HSE06 predicts that trigonal Ba₂NiCu₃Si₂ [P3m1] has a bulk modulus of 63 GPa.
r2SCAN predicts that tetragonal CuFeBi [P4/nmm] (+1.6% uniaxial strain along [001]) has a magnetic moment of 0.91 μB/atom.
r²SCAN+D3(BJ) predicts that monoclinic C₁₂H₁₂O₄ [C2/m] (at 3 GPa) has a lattice constant a of 11.92 Å, a lattice constant b of 5.851 Å, a lattice constant c of 6.028 Å, a density of 1.740 g/cm³, a mean distance to the nearest neighbour of 1.146 Å and a shortest distance from H to its first shell of neighbours of 1.078 Å. Experimentally, C12H12O4 (C2/m) has a = 13.58, b = 6.437, c = 5.895 Å (single crystal, 293 K, single-crystal X-ray diffraction, on the paper's own axes).
r2SCAN gives rhombohedral Sc₂InGaO₆ [R3] an electron effective mass of 0.43 m_e.
PBEsol predicts that orthorhombic RhNi₆AgAl₈ [Cmmm] has a density of 6.518 g/cm³, a mean distance to the nearest neighbour of 2.498 Å, a lattice constant a of 5.787 Å, a lattice constant b of 23.81 Å, a lattice constant c of 2.880 Å and a mean distance from the Rh site to its 12 nearest neighbours of 2.705 Å.
SevenNet-0 (machine-learned potential) gives tetragonal SrMg₄Ge₃ [P4/mmm] a formation energy of -0.40 eV/atom.
HSE06+D3(BJ) gives monoclinic C₂N₂Te₄ [P2₁/c] a calculated smallest direct gap of 1.848 eV and a hole mass (harmonic mean over directions) of 0.739 m_e.
r²SCAN+D3(BJ) predicts that monoclinic Ti₂Ta₂Se₇Te [Pm] (-3% biaxial strain in the (001) plane) has a volume of 21.7 Å³/atom.